Crystal; Symmetry; System; Theory; Remark; Result; expt.
PdNi5PtGe4; P3m1, #156; -; rev-vdW-DF2; -; density of states within about 0.4 eV of the Fermi energy 0.546 states/eV per atom; -
TaMn2Ga; P4/mmm, #123; Sn_Ga, 1 in 8; GGA-PBEsol; -; substitution energy E_sub 0.81 eV; -
InAlPAs; Cm, #8; (010) surface plane, 8.2 Å film; r2SCAN meta-GGA; -; electron affinity (EA) 3.95 eV; -
YPd7Si2; I4/mmm, #139; V_Si^{×}, 30-atom cell, from the pure elements; r2SCAN meta-GGA; -; formation enthalpy 2.68 eV; -
In4GaAsSb4; I-4m2; (100) surface, 9.0 Å film; r2SCAN meta-GGA; -; surface energy σ 0.47 J/m²; -
NaScGe2O6 pyroxene; -; (001) surface plane, 8.0 Å film; HISS; -; electron affinity (EA) 3.14 eV; -
monoclinic yttrium oxide; -; -; r2SCAN meta-GGA; -; average volume per atom 13.8 A^3/atom; Y2O3 (Ia-3): volume 14.90 Å³/atom (295 K, diffraction)
Cu4Mo3WO14; P1, #1; -; GGA-PBEsol; doubtful: the cell isn't fully relaxed; "polycrystalline longitudinal elastic wave velocity v_l 3.845 km/s; transverse sound velocity v_t of the polycrystalline aggregate 1.808 km/s; Debye temperature derived from elastic moduli 263.3 K"; -
Sc6Sn2O; P-3m1, #164; -; r2SCAN meta-GGA; -; density of states within about 0.2 eV of the Fermi energy 1.166 states/eV per atom; -
CdSnCl6; R-3, #148; -; MACE-MPA-0 (machine-learned potential); -; "Hill-averaged shear modulus G_H 11.07 GPa; Hill Young's modulus E_H 26.98 GPa; elastic stiffness constant C11 26.60 GPa; elastic stiffness constant C12 4.26 GPa; elastic stiffness constant C13 13.13 GPa; elastic stiffness constant C33 36.39 GPa"; -
LuLaO2; R-3m; -; r2SCAN meta-GGA; -; average volume per atom 15.0 A^3/atom; -
CaTlBr3; P21/m; sheet, 2 layers; rVV10; -; electron affinity (EA) 2.89 eV; -
RbGaSbH; P3m1, #156; -; HSE06 hybrid DFT; -; "a-axis lattice constant 4.393 Å; unit-cell edge length c 6.382 Å; density 4.327 g/cm^3; average nearest-neighbour interatomic distance 2.177 Å; separation of the closest pair of atoms 1.637 Å"; -
TiCoSi4; R-3m; (11-20) surface, 7.2 Å film; optB86b-vdW; doubtful: it includes the strain energy of another functional's geometry; surface energy σ 1.97 J/m²; -
TaNb2CN2; P-6m2, #187; Zr_Nb (next to 3 C and 3 N), 1 in 16; HSE06 hybrid DFT; doubtful: it includes the strain energy of another functional's geometry; substitution energy E_sub -0.46 eV; -
HfMoN; P4/nmm, #129; -; GGA-PBEsol; -; enthalpy of formation -1.26 eV/atom; -